Within PET-MAD-S 1.6 (machine-learned potential), CN4Sr2Zr in #12 is found to have a lowest ω_opt(Γ) (< 0 if imaginary) of -951.4 cm^-1.
wurtzite InAs in P63mc was studied in r2SCAN+D4, where its mean atomic volume equals 28.2 Å^3/atom. Experiment gives InAs (F-43m) a volume of 27.79 Å³/atom (diffraction).
FeH2O5Se in #15 was studied in DFT (PBE), where its mean atomic volume equals 11.5 Å^3/atom.
Within DFT (PBE), cupric oxide in #36 is found to have an electronic density of states near the Fermi level (within about 0.4 eV) of 1.115 states/eV per atom.
InMn3SbTi3 in #38 ((001) biaxial strain, ε = +2.4%) was studied in PET-OMat-S (machine-learned potential), where its mean atomic volume equals 17.1 Å^3/atom.
Co3NiGeSi3 in Pm was studied in PET-OMat-S (machine-learned potential) (remark: without LO-TO splitting), where its highest optical phonon frequency at Γ equals 403 cm^-1.
Al2BGaN4 in #25 was studied in MACE-MPA-0 (machine-learned potential), where its enthalpy of formation equals -0.94 eV/atom.
Al2In4N5P in #156 was studied in r2SCAN meta-GGA, where its enthalpy of formation equals -0.39 eV/atom.
Within HSE06 hybrid DFT, a freestanding sheet of AsSbSeTe2 is found to have a VBM depth below vacuum of 4.89 eV.
SnGeO2 in P4mm was studied in HSE06@PBE, where its calculated bandgap equals 1.13 eV.
AlGa4InN6 in #8 was studied in DFT (PBEsol), where its minimum first-shell distance around Ga equals 1.921 Å and its distance from Ga to its farthest first-shell neighbor equals 2.003 Å.
Within DFT (PBEsol), InN7Sc6 in #166 (under uniaxial strain of -3% in the [11-20] direction, other dimensions fixed) (remark: doubtful) is found to have an E(ε) − E(0) of 14.72 meV atom⁻¹.
MgTe3 in #113 was studied in r2SCAN meta-GGA, where its electron effective mass m* equals 0.30 m_e.
Within PET-OMat-S (machine-learned potential), A15 trivanadium silicide in #223 ((111) biaxial strain, ε = -1%) is found to have a mean atomic volume of 12.8 Å^3/atom. Measurements on unstrained V3Si (Pm-3n) find a volume of 13.03 Å³/atom (diffraction).
Within GLLB-SC, CdS3Se3Zn5 in #156 ([1-100], [11-20] shear strain component = +2.25%) is found to have a calculated minimum vertical band gap of 2.055 eV.
Within r2SCAN meta-GGA, AsGa2InP2 in #156 (6 GPa) is found to have a mean atomic volume of 21.3 Å^3/atom.
Within MACE-MPA-0 (machine-learned potential), CoFe2Ni8Pd in #123 is found to have an elastic stiffness c44 of 129.1 GPa.
Within DFT (PBE), platinum dialuminide in #225 (same cell size and shape as PtIn2) is found to have an elastic stiffness c44 of 29.28 GPa.
NbO10TaV2 in #6 ((100) biaxial strain, ε = +1%) was studied in DFT (PBE), where its mean atomic volume equals 16.4 Å^3/atom.
Within rev-vdW-DF2, cobalt(II) bromide in #164 (AFM stacking of FM (10-11) layers) is found to have a theoretical density of 5.196 g/cm³ and an average nearest-neighbour interatomic distance of 2.541 Å. As measured, CoBr2 (hexagonal, P-3m1) has a density of 4.909 g/cm³ (298 K).
Al8Cu3Ir in #5 was studied in SevenNet-0 (machine-learned potential), where its lowest ω_opt(Γ) (< 0 if imaginary) equals 48.90 cm^-1.
AuHO in Aem2 (-2.4% biaxial strain in the (100) plane) was studied in GW (G₀W₀@PBEsol) (remark: doubtful: the step to a band edge, which was taken from another method's bands, may not hold here), where its calculated bandgap equals 0.78 eV.
fluorite magnesium fluoride in #225 was studied in revPBE+D3(BJ), where its mean atomic volume equals 10.5 Å^3/atom. When MgF2 (P42/mnm) is measured, the volume is 10.87 Å³/atom (diffraction).
Sc2In3GaN6 in Cm was studied in PET-MAD-S 1.6 (machine-learned potential) (remark: without LO-TO splitting), where its highest optical phonon frequency at Γ equals 600 cm^-1.
Within PET-OMat-S (machine-learned potential), Al3AgSn in Cm is found to have an enthalpy of formation of 0.08 eV/atom.
TiWMoNi in F-43m was studied in EAM (force field), where its mean atomic volume equals 15.3 Å^3/atom.
orthorhombic MgGeN2 in Pna21 (+2% biaxial strain in the (100) plane) was studied in PBE+D3, where its E(ε) − E(0) equals 8.082 meV atom⁻¹ and its mean biaxial stress (tension positive) equals 5.216 GPa.
Within PET-OMat-S (machine-learned potential), Ba2S3Zn in #62 ((001) biaxial strain, ε = -0.5%) is found to have a mean atomic volume of 27.4 Å^3/atom. As measured, unstrained Ba2S3Zn (Pnma) has a volume of 26.74 Å³/atom (diffraction).
gallium phosphide in #166 (under biaxial strain of +3.6% in the (0001) plane, other dimensions fixed) was studied in GFN1-xTB (tight binding), where its E(ε) − E(0) equals 21.22 meV atom⁻¹ and its mean biaxial stress (tension positive) equals 3.600 GPa.
Within DFT (PBE), cubic scandium oxide in #206 ([001], [110] shear strain component = +2.25%) is found to have a calculated minimum vertical band gap of 3.861 eV. Measurements on unstrained Sc2O3 (Ia-3) find a band gap of 5.7 eV.
Ba2OTe in R-3m (+1.5% biaxial strain in the (11-20) plane) was studied in GW (G₀W₀@PBE), where its calculated bandgap equals 1.89 eV. In the lab, Ba2OTe (P4/nmm) shows an optical gap of 2.93 eV (for light polarised perpendicular to c, at an unstated temperature, by optical absorption, on a thin flake of a single crystal).
Within r2SCAN meta-GGA, Ag3W4 in #42 (under uniaxial strain of -4.5% in the [001] direction, other dimensions fixed) is found to have an electronic density of states near the Fermi level (within about 0.2 eV) of 0.541 states/eV per atom and a stress along the uniaxial loading direction (positive for tension) of -15.84 GPa.